First-principles data

[r2SCAN] YAlGa2N4 [I-4, tetragonal]: calculated energy band gap = 2.46 eV
[PET-OMat-S (machine-learned potential)] anatase TiO2 [I41/amd], -2.25% uniaxial strain along [001], other dimensions held (remark: without LO-TO splitting): highest phonon wavenumber at q = 0 (without LO–TO splitting) = 614 cm⁻¹; vs observed: unstrained TiO2 (anatase, I41/amd): highest zone-centre phonon = 639 cm⁻¹ (powder, Raman)
[AM05] PbCaHf2O6 [P4/mmm, tetragonal]: calculated minimum direct energy gap = 3.016 eV
[PBE] BaSrHfSnO6 [Pmmm, orthorhombic]: E_f = -2.77 eV atom⁻¹